Computed values

Task: estimate the r²SCAN+D3 result for Cs₂In₂(Te₄O₁₀)(TeO₃)₂ (P1̄).
Answer: mean atomic volume 17.9 A^3/atom
Experimentally, it has a volume of 17.95 Å³/atom (298 K, diffraction).

Q: What does DFT (LDA) give for zinc-blende AlAs (F-43m)?
A: The highest Γ-point phonon frequency including LO-TO splitting is 395 cm⁻¹ and the longitudinal optical phonon frequency at the Γ point is 395 cm⁻¹.
Experiment gives it a zone-centre LO phonon of 402 cm⁻¹ (zincblende).

Task: estimate the DFT (LDA) result for TiS₃ (P2₁/m).
Answer: calculated band-gap energy 0.00 eV
Measurements on TiS3 (P21/m) find a band gap of 1.3 eV.

Q: What does DFT (LDA) give for KAl₃(SO₄)₂(OH)₆ (R3̄m)?
A: The K0 is 80 GPa.

Q: What does DFT-PBE give for bcc Cr?
A: The K0 is 186 GPa.
As measured, it has a bulk modulus of 162 GPa (bcc, single crystal, 300 K, adiabatic).

Q: What does DFT-HSE06 give for B1 BaSe?
A: The calculated band-gap energy is 2.83 eV.
In the lab, BaSe (Fm-3m) shows a band gap of 3.42 eV (NaCl structure, 2 K, indirect, X-Gamma).

Q: What does r²SCAN+rVV10 give for YGa₂ (P6/mmm)?
A: The cohesive energy E_coh is 4.26 eV atom⁻¹.

Task: estimate the revPBE+D3 result for zinc-blende MnS (remark: D3 may have made this false).
Answer: highest Γ-point phonon frequency including LO-TO splitting 349 cm⁻¹ and longitudinal optical phonon frequency at the Γ point 349 cm⁻¹

Q: What does SCAN give for trigonal Te?
A: The mean atomic volume is 33.7 A^3/atom.
Experiment gives it a volume of 33.77 Å³/atom (diffraction).

Q: What does HSEsol give for chalcopyrite CdSnAs₂?
A: The polycrystalline shear modulus G is 28.0 GPa, the Young's modulus of a randomly oriented polycrystal is 72.6 GPa, the polycrystalline Poisson's ratio ν is 0.298, the second-order elastic constant C11 is 84.5 GPa, the second-order elastic constant C12 is 47.6 GPa and the second-order elastic constant C13 is 48.1 GPa.
In the lab, it shows a Young's modulus of 75 GPa.

Q: What does r²SCANh give for CuFeS2 (I-42d)?
A: The θ_Debye is 326 K.
In experiments on it, the Debye temperature is 294 K (chalcopyrite).

Q: What does revTPSS, Reuss's bound, as under hydrostatic pressure give for titanite (CaTiSiO₅) (C2/c)?
A: The K0 is 122 GPa.
Experimentally, it has a bulk modulus of 131.4 GPa (titanite structure, A2/a, isothermal, high-pressure phase, fit to data above 3.6 GPa, K' fixed at 4, high-pressure X-ray diffraction).

Q: What does HSEsol give for zinc-blende CdTe (F-43m)?
A: The high-frequency dielectric constant ε∞ is 7.21.
In experiments on it, the electronic permittivity is 7.13.

Task: estimate the r²SCAN0 result for CeRu₂Si₂ (I4/mmm) (remark: in its own antiferromagnetic order).
Answer: total magnetic moment per atom 0.00 μB per atom

Q: What does PBE0 give for EuCdGeSe₄ (Ama2) (on the r2SCAN+rVV10 structure)?
A: The calculated smallest direct band-gap energy Eg,dir is 2.27 eV.
Experiment gives it a band gap of 2.25 eV (orthorhombic).

Task: estimate the r²SCANh result for orthorhombic Mo₂C.
Answer: formation energy per atom -0.12 eV atom⁻¹
In experiments on it, the formation enthalpy is -52.3 kJ/mol (orthorhombic, 298 K).